Computed values

PET-OMat-S (machine-learned potential) gives rock-salt lanthanum monoselenide a cell volume per atom of 28.4 Å^3/atom. Experimentally, it has a volume of 27.60 Å³/atom (diffraction).